Simulation summary

- NbMo3S8 (space group P-6m2), neutral H interstitial, 36-atom cell: GFN1-xTB (tight binding) (remark: doubtful: it relaxed to a cell whose proportions differ from the given one's by over 8%) density of states within about 0.4 eV of the Fermi level 0.386 states/eV per atom
- BrClNa2 (space group No. 123): DFT-PBE shear modulus (Hill average) 12.53 GPa, Young's modulus (Hill average) 31.45 GPa, energy of mixing from NaCl and NaBr in the Fm-3m structure 11.20 meV/atom, Poisson's ratio (Hill average) 0.255, longitudinal speed of sound in a polycrystal 3.792 km/s, transverse speed of sound in a polycrystal 2.174 km/s
- AlMgO4Sc (space group No. 160), (11-20)-oriented surface, 4.9 Å thin film: SevenNet-l3i5 (machine-learned potential) surface energy 1.34 J/m2
- CoFeTe2 (space group No. 115): DFT (LDA) density of states within about 0.2 eV of the Fermi level 0.738 states/eV per atom, mean Fermi velocity 2.740 10⁵ m/s, shear modulus (Hill average) 29.32 GPa, Young's modulus (Hill average) 73.77 GPa, elastic constant C11 103.0 GPa, elastic constant C12 40.56 GPa
- F2Pb (space group No. 225), (1 1 1)-oriented surface, 6.9 Å thin film: DFT-HSE06 electron affinity 1.82 eV
- AlGa3In2Sb6 (space group No. 6): DFT-PBEsol (remark: doubtful: so small a gap may close between the k-points) computed band gap 0.08 eV
- HfS4Zr (space group No. 164), neutral interstitial Hf, vs. pure elements, 24 atoms/cell: PBE+D3(BJ) (remark: doubtful) formation energy -2.10 eV
- K3SbSe4 (space group R3c): DFT-PBE hole mass (harmonic mean over directions) 1.272 m_e
- Mn2O6SnZr (space group No. 146): PET-OMat-S (machine-learned potential) (remark: not the ground state) transverse speed of sound in a polycrystal 3.569 km/s, elastic Debye temperature 512.8 K
- GeSi3O8 (space group Cmmm), neutral O vacancy (site 3 of 3), 24-atom cell: DFT-PBEsol computed widest gap near the Fermi level 2.654 eV, computed gap between filled and empty levels 2.654 eV
- AlO4Ta (space group No. 12): DFT-PBEsol volume 11.8 Å³/atom; vs measured: volume 11.73 Å³/atom (diffraction)
- Hf3N4Zr (space group No. 8): DFT-r2SCAN density of states within about 0.4 eV of the Fermi level 0.240 states/eV per atom